## magnesium nickel oxide (Mg2NiO4) [Imma]
PET-OMAD-S (machine-learned potential) results
GH: 75.99 GPa
Young's modulus (Voigt–Reuss–Hill average): 195.2 GPa
polycrystalline Poisson's ratio ν (Hill average): 0.284
polycrystalline longitudinal sound velocity: 7.913 km/s
transverse sound velocity vt of the polycrystalline aggregate: 4.345 km/s
ΘD (elastic): 667.2 K

## Ta-Mn-Os compound Ta2MnOs [P4/mmm]
PET-OMat-S (machine-learned potential) results
GH: 85.48 GPa
Young's modulus (Voigt–Reuss–Hill average): 230.5 GPa
c11: 357.8 GPa
c12: 186.0 GPa
c13: 208.8 GPa
c33: 354.6 GPa

## Mn-Fe-Pd-Pt compound MnFe4PdPt2 [Pmmm]
MACE-MPA-0 (machine-learned potential) results
GH: 73.48 GPa
Young's modulus (Voigt–Reuss–Hill average): 191.2 GPa
polycrystalline Poisson's ratio ν (Hill average): 0.301
polycrystalline longitudinal sound velocity: 4.690 km/s
transverse sound velocity vt of the polycrystalline aggregate: 2.501 km/s
ΘD (elastic): 347.7 K

## AgZnCdTlS4 [Aem2]
PET-OMat-S+D3(BJ) (machine-learned potential) results
GH: 16.42 GPa
Young's modulus (Voigt–Reuss–Hill average): 45.09 GPa
largest normal-mode wavenumber at the simulation cell's Brillouin-zone center: 305.6 1/cm
E − E(I-4 ordering): 3.833 meV per atom
polycrystalline Poisson's ratio ν (Hill average): 0.373
polycrystalline longitudinal sound velocity: 3.864 km/s

## palladium indium tin antimonide (Pd6In2SnSb) [P-6m2]
PET-OMat-S (machine-learned potential) results
GH: 20.20 GPa
Young's modulus (Voigt–Reuss–Hill average): 57.12 GPa
c11: 146.4 GPa
c12: 124.7 GPa
c13: 71.27 GPa
c33: 172.0 GPa

## cesium manganese chloride (Cs3MnCl5) [I4/mcm]
r2SCAN results
GH: 7.64 GPa
Young's modulus (Voigt–Reuss–Hill average): 19.28 GPa
c11: 19.83 GPa
c12: 8.06 GPa
c13: 11.09 GPa
c33: 22.03 GPa

## GaB2NAs2 [P3m1]
SevenNet-0 (machine-learned potential) results
GH: 41.03 GPa
Young's modulus (Voigt–Reuss–Hill average): 109.0 GPa
c11: 176.7 GPa
c12: 78.97 GPa
c13: 68.43 GPa
c33: 166.0 GPa

## Mo-Cr-Mn compound Mo2CrMn [Fm-3m]
r2SCAN results
remark: doubtful
GH: 110.8 GPa
polycrystalline Poisson's ratio ν (Hill average): 0.323
polycrystalline longitudinal sound velocity: 6.748 km/s
transverse sound velocity vt of the polycrystalline aggregate: 3.448 km/s
ΘD (elastic): 485.2 K

## C40 TaSi2 [P6422]
PET-OMat-S (machine-learned potential) results
GH: 128.6 GPa
Young's modulus (Voigt–Reuss–Hill average): 311.6 GPa
c11: 337.1 GPa
c12: 69.30 GPa
c13: 102.8 GPa
c33: 411.1 GPa
expt.: shear modulus = 151 GPa (295 K, resonant ultrasound spectroscopy), Young's modulus = 359 GPa (295 K, resonant ultrasound spectroscopy), C11 = 375.3 GPa (resonant ultrasound spectroscopy), C12 = 78.4 GPa (resonant ultrasound spectroscopy), C13 = 90.1 GPa (resonant ultrasound spectroscopy), C33 = 476.7 GPa (at room temperature, by resonant ultrasound spectroscopy)

## potassium yttrium oxide (KYO2) [P6_3/mmc], under 10 GPa pressure
PBEsol results
GH: 66.02 GPa
Young's modulus (Voigt–Reuss–Hill average): 169.6 GPa
c11: 251.6 GPa
c12: 94.85 GPa
c13: 74.82 GPa

## Ta5C3As2 [R-3m]
PET-OMat-S (machine-learned potential) results
GH: 131.3 GPa
Young's modulus (Voigt–Reuss–Hill average): 330.4 GPa
c11: 360.9 GPa
c12: 113.2 GPa
c13: 181.3 GPa
c33: 396.7 GPa

## Sr-Au-In-Ga compound Sr2Au2InGa5 [C2], cell parameters taken from Sr2Zn2InGa5
PET-OMat-S (machine-learned potential) results
GH: 20.77 GPa
Young's modulus (Voigt–Reuss–Hill average): 55.75 GPa
polycrystalline Poisson's ratio ν (Hill average): 0.342
polycrystalline longitudinal sound velocity: 3.358 km/s
transverse sound velocity vt of the polycrystalline aggregate: 1.644 km/s
ΘD (elastic): 195.3 K

## Co-Al compound Co7Al [Fm-3m]
SevenNet-0 (machine-learned potential) results
GH: 67.88 GPa
Young's modulus (Voigt–Reuss–Hill average): 169.2 GPa
c11: 162.0 GPa
c12: 85.98 GPa
c44: 100.1 GPa
polycrystalline Poisson's ratio ν (Hill average): 0.247

## Sc-Ru-Co-Ga compound Sc3RuCoGa4 [P-6]
SevenNet-l3i5 (machine-learned potential) results
GH: 31.88 GPa
Young's modulus (Voigt–Reuss–Hill average): 87.52 GPa
c11: 164.8 GPa
c12: 106.9 GPa
c13: 89.11 GPa
c33: 139.7 GPa

## Mn-Sn compound Mn7Sn [Fm-3m]
PET-OMat-S (machine-learned potential) results
GH: 57.61 GPa
Young's modulus (Voigt–Reuss–Hill average): 159.1 GPa
c11: 245.3 GPa
c12: 211.3 GPa
c44: 122.0 GPa
polycrystalline Poisson's ratio ν (Hill average): 0.381

## Sn3S2Se [C2/c]
PBEsol results
GH: 30.39 GPa
Young's modulus (Voigt–Reuss–Hill average): 77.67 GPa
polycrystalline Poisson's ratio ν (Hill average): 0.278
polycrystalline longitudinal sound velocity: 4.189 km/s
transverse sound velocity vt of the polycrystalline aggregate: 2.323 km/s
ΘD (elastic): 265.1 K

## Co-Pt-Cu-Al compound CoPtCu3Al3 [P4mm], cell parameters taken from CoPtNi3Al3
MACE-MPA-0 (machine-learned potential) results
GH: 67.55 GPa
Young's modulus (Voigt–Reuss–Hill average): 182.9 GPa
c11: 257.9 GPa
c12: 173.9 GPa
c13: 196.6 GPa
c33: 233.4 GPa

## calcium aluminum niobium oxide (Ca2AlNbO6) [C2/m]
SevenNet-0 (machine-learned potential) results
GH: 84.02 GPa
Young's modulus (Voigt–Reuss–Hill average): 215.8 GPa
polycrystalline Poisson's ratio ν (Hill average): 0.284
polycrystalline longitudinal sound velocity: 8.069 km/s
transverse sound velocity vt of the polycrystalline aggregate: 4.431 km/s
ΘD (elastic): 651.8 K

## ZrNBr [R-3m]
LDA results
GH: 28.42 GPa
Young's modulus (Voigt–Reuss–Hill average): 73.50 GPa
c11: 185.9 GPa
c12: 83.02 GPa
c13: 20.37 GPa

## In4AlP3As2 [I-4m2], on the lattice of In4AlP3Sb2
r2SCAN results
GH: 32.93 GPa
Young's modulus (Voigt–Reuss–Hill average): 78.46 GPa
c11: 91.38 GPa
c12: 8.90 GPa
c13: 26.91 GPa

## Lu-Co-Al compound LuCoAl2 [Cmcm]
PET-OMat-S (machine-learned potential) results
GH: 46.74 GPa
Young's modulus (Voigt–Reuss–Hill average): 120.6 GPa
polycrystalline Poisson's ratio ν (Hill average): 0.290
polycrystalline longitudinal sound velocity: 4.729 km/s
transverse sound velocity vt of the polycrystalline aggregate: 2.572 km/s
ΘD (elastic): 332.8 K

## strontium tin sulfide (SrSnS2) [R-3m]
PET-OMAD-S (machine-learned potential) results
GH: 29.88 GPa
Young's modulus (Voigt–Reuss–Hill average): 75.84 GPa
structural energy difference relative to the Amm2 form: 40.51 meV per atom
polycrystalline Poisson's ratio ν (Hill average): 0.269
polycrystalline longitudinal sound velocity: 4.638 km/s
transverse sound velocity vt of the polycrystalline aggregate: 2.607 km/s

## Pt2CoNi9 [P4/mmm]
MACE-MPA-0 (machine-learned potential) results
GH: 97.31 GPa
Young's modulus (Voigt–Reuss–Hill average): 254.2 GPa
c11: 304.3 GPa
c12: 175.7 GPa
c13: 176.7 GPa
c33: 301.0 GPa

## cadmium oxide (CdO) [Fm-3m]
r2SCAN+D3(BJ) results
GH: 55.22 GPa
Young's modulus (Voigt–Reuss–Hill average): 148.0 GPa
polycrystalline longitudinal sound velocity: 5.279 km/s
transverse sound velocity vt of the polycrystalline aggregate: 2.598 km/s
ΘD (elastic): 369.1 K
expt.: Debye temperature = 415 K (cubic)